DFT results

formula, system, method, result, experiment
zircon ScVO4, -, mBJ, theoretical band gap 3.52 eV, "optical gap = 3.49 eV (77 K, lowest band of the luminescence excitation spectrum)"
A15 Cr3Ge, biaxially strained by -2% in the (001) plane, LDA, N(E) within ~0.2 eV of E_F 0.737 states/eV per atom, -